indium gallium aluminum arsenide InGa5Al2As8 [R3m]; r²SCAN; a-axis lattice constant 4.047 Å; unit-cell parameter c 79.46 Å; density 4.936 g cm⁻³; ⟨d_NN⟩ 2.463 Å
Ti3RuCd2 [P4/mmm]; r²SCAN; a-axis lattice constant 3.072 Å; unit-cell parameter c 10.99 Å; density 7.517 g cm⁻³; ⟨d_NN⟩ 2.789 Å
titanium vanadium molybdenum carbide Ti2VMoC4 [R3m]; r²SCAN; a-axis lattice constant 3.027 Å; unit-cell parameter c 29.79 Å; density 6.123 g cm⁻³; ⟨d_NN⟩ 2.134 Å
GaAlNP [P3m1]; r²SCAN; a-axis lattice constant 3.514 Å; unit-cell parameter c 5.800 Å; density 3.794 g cm⁻³; ⟨d_NN⟩ 2.033 Å; minimum first-shell coordination distance d_min of P 2.262 Å; maximum first-shell bond length around phosphorus 2.336 Å
Sr2PdCu intermetallic [R3m], biaxially strained by -3% in the (11-20) plane; r²SCAN; a-axis lattice constant 4.297 Å; unit-cell parameter c 22.72 Å; density 4.622 g cm⁻³; ⟨d_NN⟩ 2.799 Å; minimum first-shell coordination distance d_min of Pd 2.491 Å; maximum first-shell bond length around palladium 2.523 Å
Sn5Ge4Si3 [P3m1]; r²SCAN; a-axis lattice constant 4.211 Å; unit-cell parameter c 21.05 Å; density 4.974 g cm⁻³; ⟨d_NN⟩ 2.561 Å
zircon-type LuVO4 [I4_1/amd], biaxially strained by +2.4% in the (001) plane; HSE; a-axis lattice constant 7.204 Å; unit-cell parameter c 6.134 Å; density 6.048 g cm⁻³; ⟨d_NN⟩ 1.805 Å; minimum first-shell coordination distance d_min of Lu 2.333 Å; maximum first-shell bond length around lutetium 2.385 Å; vs expt.: unstrained LuVO4 (I41/amd): a = 7.023, c = 6.231 Å (298 K, diffraction); unstrained LuVO4 (zircon type, I41/amd): density = 6.23 g/cm³
HfRh2Cu intermetallic [P4/mmm]; r²SCAN; a-axis lattice constant 4.012 Å; unit-cell parameter c 3.623 Å; density 12.75 g cm⁻³; ⟨d_NN⟩ 2.703 Å